Computed values

Formula & Space group & System & experiment & Theory & Remark & Result \\
\hline
Al4SeS3 & Cm & with the lattice vectors of Ga4SeS3 & - & HSE06+D3(BJ) & - & calculated VBM–CBM gap 1.7 eV \\
MnSiO3 & R-3 & - & MnSiO3 (P-1): volume 11.50 Å³/atom (diffraction) & hybrid DFT (HSE06) & - & atomic volume 9 A^3/atom \\
Sr2PtAgN & P4/mmm & - & - & HSE03 & without LO-TO splitting & top zone-centre optical mode 749 cm⁻¹ \\
WV2Cr & P4mm & - & - & DFT (LDA) & - & calculated VBM–CBM gap 0.0 eV \\
β-ZrMo2O8 & - & uniaxially strained by +2% along [100], zero transverse strain & - & DFT-PBEsol & without LO-TO splitting & top zone-centre optical mode 1000 cm⁻¹ \\
GeSi7 & P-4m2 & -4.5% axial strain in the [001] direction & - & HSEsol & - & calculated VBM–CBM gap 0.4 eV \\
Cu2HgSnSe3Te & Cm & - & - & PET-MAD-S 1.6 (machine-learned potential) & - & atomic volume 26 A^3/atom \\
ZrTiSe2Te2 & P2/m & - & - & r2SCAN+D3(BJ) & - & atomic volume 27 A^3/atom \\
BaMgPtO3 & C2/m & - & - & DFT-PBEsol & doubtful & effective mass of electrons 0.44 mₑ \\
Mg2ScZrAu2Ag2 & P-4m2 & - & - & PET-OMat-S (machine-learned potential) & without LO-TO splitting & top zone-centre optical mode 237 cm⁻¹ \\
Al3GaSb2Bi2 & Fmm2 & -2% axial strain in the [010] direction & - & revTPSS & - & calculated VBM–CBM gap 0.2 eV \\
TaNO & C2/m & +2.4% biaxial strain in the (100) plane, other dimensions held & - & r2SCAN+SOC & - & elastic strain energy 25.53 meV/atom; average in-plane stress (σxx + σyy)/2 (tensile > 0) 11.99 GPa \\
Zr2GaSb3 & P-4m2 & - & - & DFT (r2SCAN) & - & frequency of the lowest Γ-point optical mode (negative values denote imaginary frequencies) 83.56 cm⁻¹ \\
AlScIn2N4 & Cm & - & - & DFT-PBEsol & - & effective mass of electrons 0.19 mₑ \\
NaRb2TlF6 & R-3 & ε_biax = -2.25% in the (0001) plane & - & DFT-PBEsol & without LO-TO splitting & top zone-centre optical mode 478 cm⁻¹ \\
Li2MgZnAs2 & P-4m2 & - & - & PET-OMAD-S (machine-learned potential) & - & atomic volume 18 A^3/atom \\
AlB2N3 & P3m1 & ε_biax = +1% in the (11-20) plane & - & PET-OMAD-S (machine-learned potential) & - & atomic volume 7 A^3/atom \\
La2GaGe & Fm-3m & - & - & DFT-PBEsol & doubtful: the cell is unstable against strain in DFT & elastic stiffness coefficient c11 45.59 GPa; elastic stiffness coefficient c12 69.16 GPa; elastic stiffness coefficient c44 18.87 GPa \\
cubic CaSiO3 perovskite & Pm-3m & +2% uniaxial strain along [001], other dimensions held & unstrained CaSiO3 (wollastonite, P-1): static permittivity 6.6 & DFT-PBEsol & - & total (electronic + ionic) dielectric constant 24 \\
B2NP & R3m & ε_biax = -0.75% in the (0001) plane & - & GFN1-xTB (tight binding) & - & atomic volume 9 A^3/atom \\
Rb3RhH6 & Fm-3m & - & - & WC & - & calculated VBM–CBM gap 3.0 eV \\
Ta3N5 & Cmcm & ε_biax = +2.25% in the (010) plane & - & DFT (r2SCAN) & - & calculated VBM–CBM gap 1.3 eV \\
CsKNa2Te2 & P4mm & ε_biax = +1.2% in the (110) plane & - & DFT (r2SCAN) & without LO-TO splitting & top zone-centre optical mode 176 cm⁻¹ \\
MgLi2SiTe4 & I-42m & -1% uniaxial strain along [100] & - & DFT-PBEsol & - & total (electronic + ionic) dielectric constant 9 \\
BaPt2Al2 & I4/mmm & - & - & DFT (r2SCAN) & - & phonon-limited basal-plane resistivity at 300 K 11.49 micro-ohm cm; ρc (phonon-limited, 300 K) 40.01 micro-ohm cm; e-ph coupling constant 0.348; electronic MFP λe (T = 300 K) 9.794 nm \\
InAlGe2 & P4/mmm & - & - & SCAN & doubtful & electronic DOS in a window of about ±0.2 eV centered on the Fermi energy 0.380 states/eV per atom; ⟨vF⟩ 11.04 10⁵ m/s \\
NiRe2O8 & P-3m1 & ε_biax = +2% in the (0001) plane & - & PBEsol+DMFT & - & maximum long-time d-shell magnetic moment in the paramagnetic phase 1.826 Bohr magnetons; maximum short-time (τ = 0) d-shell moment 1.886 Bohr magnetons \\
Zr2ZnC & P63/mmc & - & - & hybrid DFT (HSE06) & - & electronic DOS in a window of about ±0.2 eV centered on the Fermi energy 0.497 states/eV per atom \\
high-temperature Ru2Ge3 & - & (001)-plane biaxial strain: +3%, cell clamped out of plane & unstrained Ru2Ge3 (high-temperature, P-4c2): band gap 0.34 eV (thermal gap) & rev-vdW-DF2 & - & calculated VBM–CBM gap 0.3 eV \\
Mo3Ru5 & P-6m2 & - & - & DFT-PBEsol & - & elastic stiffness coefficient c33 582.9 GPa; elastic stiffness coefficient c44 139.9 GPa; polycrystalline Poisson's ratio ν (Hill average) 0.299; longitudinal sound speed in the polycrystalline material 6.564 km s⁻¹; transverse sound velocity vt of the polycrystalline aggregate 3.513 km s⁻¹; Debye characteristic temperature from elastic data 484.0 K \\
Ga4Al2N5Sb & P3m1 & - & - & DFT-PBEsol & - & electronic DOS in a window of about ±0.4 eV centered on the Fermi energy 0.094 states/eV per atom \\
NbWS2Te2 & P-6m2 & on the lattice of TiWS2Te2 & - & hybrid DFT (HSE06) & - & calculated VBM–CBM gap 0.0 eV \\